DFT results

Crystal  Theory  Mean atomic volume [Å^3/atom]  measured
tetragonal SrSi2  CHGNet 0.3.0 (machine-learned potential)  23  volume = 22.63 Å³/atom (diffraction)